{"compound": "Al2 O6 Sr1 Zr1", "space_group": "R32", "method": "PBEsol", "mass density [g cm⁻³]": 5.334, "mean nearest-neighbour (NN) spacing [Å]": 1.959, "unit cell dimension a [Å]": 5.269, "cell length c [Å]": 12.77}
{"compound": "Hf1 O6 Pb1 Sr2", "space_group": "P4/mmm", "method": "PBEsol", "mass density [g cm⁻³]": 7.588, "mean nearest-neighbour (NN) spacing [Å]": 2.230, "unit cell dimension a [Å]": 4.162, "cell length c [Å]": 8.299, "average Pb-site bond length (6 nearest neighbors) [Å]": 2.097}
{"compound": "As2 Ni2 Sr1", "space_group": "I4/mmm", "lab value": "a = 4.154, c = 10.29 Å (ThCr2Si2-type tetragonal, 300 K)", "method": "PBEsol", "mass density [g cm⁻³]": 6.853, "mean nearest-neighbour (NN) spacing [Å]": 2.527, "unit cell dimension a [Å]": 4.117, "cell length c [Å]": 10.15, "average Ni-site bond length (4 nearest neighbors) [Å]": 2.351}
{"compound": "Nb2ZrGeO8", "space_group": "Pmm2", "method": "PBEsol", "mass density [g cm⁻³]": 6.212, "mean nearest-neighbour (NN) spacing [Å]": 1.998, "unit cell dimension a [Å]": 3.484, "b [Å]": 3.531, "cell length c [Å]": 10.38, "average Ge-site bond length (4 nearest neighbors) [Å]": 2.024}